DFT results

Calculations on AuInTeSe [P4mm] with GGA-PBEsol yield a unit cell dimension a of 4.087 angstrom, a c lattice constant of 11.42 angstrom, a crystal density of 9.027 g/cc and an average nearest-neighbor distance of 2.762 angstrom.
Calculations on CuZrP2 [P4/nmm] (under 3 GPa pressure) with r2SCAN meta-GGA yield a unit cell dimension a of 3.573 angstrom, a c lattice constant of 9.253 angstrom, a crystal density of 6.091 g/cc, an average nearest-neighbor distance of 2.501 angstrom, a distance from copper to the closest atom in its first coordination shell of 2.392 angstrom and a largest Cu–ligand distance in the first coordination shell of 2.527 angstrom.
With GGA-PBEsol, we obtain for beta-cristobalite SiO2 [I-42d] a unit cell dimension a of 5.002 angstrom, a c lattice constant of 7.352 angstrom, a crystal density of 2.170 g/cc and an average nearest-neighbor distance of 1.621 angstrom. When it is measured, a = 5.07, c = 7.17 Å (β-cristobalite). When SiO2 (amorphous, fused quartz) is measured, the density is 2200 kg/m³ (298 K).
With r2SCAN meta-GGA, we obtain for AuZn5 [P21/m] a unit cell dimension a of 3.816 angstrom, a unit cell dimension b of 7.991 angstrom, a c lattice constant of 5.928 angstrom, a crystal density of 9.678 g/cc, an average nearest-neighbor distance of 2.616 angstrom and a conventional-cell β of 96.11 °.
Calculations on MnNiV2O7 [C2] with r2SCAN meta-GGA (remark: not the ground state) yield a unit cell dimension a of 6.347 angstrom, a unit cell dimension b of 8.553 angstrom, a c lattice constant of 4.975 angstrom, a crystal density of 4.123 g/cc, an average nearest-neighbor distance of 1.774 angstrom and a conventional-cell β of 102.4 °.
With HSE06 hybrid DFT, we obtain for SiSn [I-4] (ε_biax = -0.8% in the (001) plane) a unit cell dimension a of 9.371 angstrom, a c lattice constant of 6.024 angstrom, a crystal density of 4.608 g/cc, an average nearest-neighbor distance of 2.503 angstrom, a distance from tin to the closest atom in its first coordination shell of 2.591 angstrom and a largest Sn–ligand distance in the first coordination shell of 2.776 angstrom.
With r2SCAN meta-GGA, we obtain for Pb5Sn2Se7 [Immm] a unit cell dimension a of 4.337 angstrom, a unit cell dimension b of 6.138 angstrom, a c lattice constant of 30.38 angstrom, a crystal density of 7.500 g/cc and an average nearest-neighbor distance of 3.047 angstrom.
With r2SCAN meta-GGA, we obtain for Ba4O3 [R-3m] (at 2 GPa) a unit cell dimension a of 3.893 angstrom, a c lattice constant of 40.11 angstrom, a crystal density of 5.651 g/cc, an average nearest-neighbor distance of 2.660 angstrom, a distance from barium to the closest atom in its first coordination shell of 2.611 angstrom and a largest Ba–ligand distance in the first coordination shell of 2.848 angstrom.
With r2SCAN meta-GGA, we obtain for LuScCu2O2Se2 [P4mm] (under uniaxial strain of -3% in the [110] direction) a unit cell dimension a of 3.713 angstrom, a c lattice constant of 8.810 angstrom, a crystal density of 7.348 g/cc, an average nearest-neighbor distance of 2.307 angstrom, a distance from oxygen to the closest atom in its first coordination shell of 2.096 angstrom and a largest O–ligand distance in the first coordination shell of 2.189 angstrom.
Calculations on Ni5CuGa4 [P4/mmm] (ε_biax = -1.6% in the (001) plane) with r2SCAN meta-GGA yield a unit cell dimension a of 2.834 angstrom, a c lattice constant of 14.51 angstrom, a crystal density of 9.061 g/cc, an average nearest-neighbor distance of 2.464 angstrom, a distance from nickel to the closest atom in its first coordination shell of 2.432 angstrom and a largest Ni–ligand distance in the first coordination shell of 2.957 angstrom.
With r2SCAN meta-GGA, we obtain for Fr4NaAg3S4 [C2/m] (under 1 GPa pressure) a unit cell dimension a of 15.59 angstrom, a unit cell dimension b of 7.064 angstrom, a c lattice constant of 8.663 angstrom, a crystal density of 5.609 g/cc, an average nearest-neighbor distance of 2.773 angstrom and a distance from francium to the closest atom in its first coordination shell of 3.520 angstrom.
Calculations on Ca2Ni3As [R-3m] with r2SCAN meta-GGA yield a unit cell dimension a of 5.191 angstrom, a c lattice constant of 12.25 angstrom, a crystal density of 5.772 g/cc and an average nearest-neighbor distance of 2.679 angstrom.
Calculations on HfTiMoPd [P4mm] (ε_biax = +3.6% in the (001) plane) with r2SCAN meta-GGA yield a unit cell dimension a of 3.366 angstrom, a c lattice constant of 6.221 angstrom, a crystal density of 10.10 g/cc, an average nearest-neighbor distance of 2.807 angstrom, a distance from hafnium to the closest atom in its first coordination shell of 2.864 angstrom and a largest Hf–ligand distance in the first coordination shell of 3.366 angstrom.
Calculations on Sc4PdPt2Ga [R-3m] (under uniaxial strain of +0.75% in the [0001] direction) with r2SCAN meta-GGA yield a unit cell dimension a of 4.658 angstrom, a c lattice constant of 23.06 angstrom, a crystal density of 8.580 g/cc, an average nearest-neighbor distance of 2.832 angstrom, a distance from scandium to the closest atom in its first coordination shell of 2.817 angstrom and a largest Sc–ligand distance in the first coordination shell of 3.297 angstrom.
Calculations on MoCr5AlGa [Pmm2] (ε_biax = +2.4% in the (001) plane) with r2SCAN meta-GGA yield a unit cell dimension a of 4.725 angstrom, a unit cell dimension b of 4.729 angstrom, a c lattice constant of 4.590 angstrom, a crystal density of 7.328 g/cc and an out-of-plane strain ε⊥ for the (001) orientation of -1.407 %.
With r2SCAN meta-GGA, we obtain for D019 MoIr3 (ε_biax = -0.5% in the (0001) plane) a unit cell dimension a of 5.485 angstrom, a c lattice constant of 4.409 angstrom, a crystal density of 19.45 g/cc, an average nearest-neighbor distance of 2.714 angstrom, a distance from molybdenum to the closest atom in its first coordination shell of 2.716 angstrom and a largest Mo–ligand distance in the first coordination shell of 2.742 angstrom. As measured, unstrained MoIr3 (P63/mmc) has a = 5.487, c = 4.385 Å (diffraction).
Calculations on W4S3Se5 [Pm] (ε_biax = +1.6% in the (001) plane) with r²SCAN+D3(BJ) yield a unit cell dimension a of 5.716 angstrom, a unit cell dimension b of 3.301 angstrom, a c lattice constant of 12.75 angstrom, a crystal density of 8.466 g/cc, an average nearest-neighbor distance of 2.469 angstrom and a distance from selenium to the closest atom in its first coordination shell of 2.532 angstrom.
With HSE06 hybrid DFT, we obtain for Cd2Zr3O8 [C2/m] a unit cell dimension a of 10.70 angstrom, a unit cell dimension b of 6.437 angstrom, a c lattice constant of 5.529 angstrom, a crystal density of 5.622 g/cc, an average nearest-neighbor distance of 2.096 angstrom and a conventional-cell β of 103.5 °.
Calculations on Pb5SO8 [P21/c] (ε_biax = -2% in the (001) plane) with GGA-PBEsol yield a unit cell dimension a of 7.198 angstrom, a unit cell dimension b of 11.43 angstrom, a c lattice constant of 11.77 angstrom, a crystal density of 8.202 g/cc, an average nearest-neighbor distance of 1.978 angstrom and a distance from sulfur to the closest atom in its first coordination shell of 1.490 angstrom. When Pb5SO8 (P21/c) is measured, a = 7.297, b = 11.698, c = 11.498 Å (diffraction, on the paper's own axes). When unstrained Pb5SO8 (monoclinic, P21/c) is measured, the density is 8.1047 g/cm³ (single crystal).
With r2SCAN meta-GGA, we obtain for Ni5Cu3In4 [P3m1] a unit cell dimension a of 4.260 angstrom, a c lattice constant of 10.62 angstrom, a crystal density of 9.382 g/cc, an average nearest-neighbor distance of 2.576 angstrom, a distance from copper to the closest atom in its first coordination shell of 2.523 angstrom and a largest Cu–ligand distance in the first coordination shell of 3.074 angstrom.
With r2SCAN meta-GGA, we obtain for La4Ge2SSe [Cmmm] (under 0.5 GPa pressure) a unit cell dimension a of 8.676 angstrom, a unit cell dimension b of 12.23 angstrom, a c lattice constant of 4.335 angstrom, a crystal density of 5.864 g/cc, an average nearest-neighbor distance of 3.044 angstrom and a distance from lanthanum to the closest atom in its first coordination shell of 3.029 angstrom.
Calculations on Ti3Ni4Ge4 [Immm] (at 6 GPa) with r2SCAN meta-GGA yield a unit cell dimension a of 3.737 angstrom, a unit cell dimension b of 6.356 angstrom, a c lattice constant of 12.28 angstrom, a crystal density of 7.617 g/cc, an average nearest-neighbor distance of 2.395 angstrom and a distance from nickel to the closest atom in its first coordination shell of 2.278 angstrom.
Calculations on UBC [Cmcm] (ε_biax = +2.4% in the (001) plane) with r2SCAN meta-GGA yield a unit cell dimension a of 3.706 angstrom, a unit cell dimension b of 12.20 angstrom, a c lattice constant of 3.228 angstrom, a crystal density of 11.87 g/cc, an average nearest-neighbor distance of 1.860 angstrom and a distance from boron to the closest atom in its first coordination shell of 1.592 angstrom. When UBC (Cmcm) is measured, a = 3.593, b = 11.989, c = 3.347 Å (295 K, on the paper's own axes).
Calculations on In5SbAs4 [I4/mmm] (at 2 GPa) with r2SCAN meta-GGA yield a unit cell dimension a of 4.046 angstrom, a c lattice constant of 28.62 angstrom, a crystal density of 7.059 g/cc, an average nearest-neighbor distance of 2.803 angstrom, a distance from antimony to the closest atom in its first coordination shell of 2.861 angstrom and a largest Sb–ligand distance in the first coordination shell of 3.004 angstrom.
Calculations on C4H6As10 [P21/c] (at 2 GPa) with r²SCAN+D3(BJ) yield a unit cell dimension a of 3.940 angstrom, a unit cell dimension b of 15.07 angstrom, a c lattice constant of 10.30 angstrom, a crystal density of 4.365 g/cc, an average nearest-neighbor distance of 1.695 angstrom and a distance from arsenic to the closest atom in its first coordination shell of 1.510 angstrom.
Calculations on CrRhPd6 [P4/mmm] (ε_biax = -1% in the (110) plane) with r2SCAN meta-GGA (remark: doubtful) yield a unit cell dimension a of 5.477 angstrom, a c lattice constant of 3.897 angstrom, a crystal density of 11.27 g/cc, an average nearest-neighbor distance of 2.727 angstrom, a distance from palladium to the closest atom in its first coordination shell of 2.718 angstrom and a largest Pd–ligand distance in the first coordination shell of 2.768 angstrom.
Calculations on SrLaPt2P2 [P-3m1] with r2SCAN meta-GGA yield a unit cell dimension a of 4.171 angstrom, a c lattice constant of 8.610 angstrom, a crystal density of 8.689 g/cc, an average nearest-neighbor distance of 2.679 angstrom, a distance from strontium to the closest atom in its first coordination shell of 3.269 angstrom and a largest Sr–ligand distance in the first coordination shell of 3.286 angstrom.
With GGA-PBEsol, we obtain for MnCoB2 [Pmc21] (under 6 GPa pressure) a unit cell dimension a of 2.981 angstrom, a unit cell dimension b of 3.931 angstrom, a c lattice constant of 5.235 angstrom, a crystal density of 7.335 g/cc, an average nearest-neighbor distance of 1.946 angstrom and a distance from cobalt to the closest atom in its first coordination shell of 2.074 angstrom.
Calculations on CdZn2Te3 [P3m1] with GGA-PBEsol yield a unit cell dimension a of 4.384 angstrom, a c lattice constant of 21.63 angstrom, a crystal density of 5.774 g/cc and an average nearest-neighbor distance of 2.666 angstrom.
Calculations on TaCo5 [Cmmm] (↑↓↑↓ spin stacking of (100) planes) with GGA-PBEsol (remark: doubtful: a label or description may not fit the structure that was computed) yield a unit cell dimension a of 3.532 angstrom and a c lattice constant of 3.540 angstrom.
Calculations on CdAl2SnO6 [P-3m1] (ε_biax = +2% in the (0001) plane) with r²SCAN+D3(BJ) yield a unit cell dimension a of 3.219 angstrom, a crystal density of 5.624 g/cc, an average nearest-neighbor distance of 1.914 angstrom, a distance from aluminum to the closest atom in its first coordination shell of 1.697 angstrom and a largest Al–ligand distance in the first coordination shell of 1.908 angstrom.
With rVV10, we obtain for LaScH2I4 [C2/m] a unit cell dimension a of 31.52 angstrom, a unit cell dimension b of 4.041 angstrom, a c lattice constant of 7.008 angstrom, a crystal density of 5.292 g/cc, an average nearest-neighbor distance of 2.632 angstrom and a conventional-cell β of 102.7 °.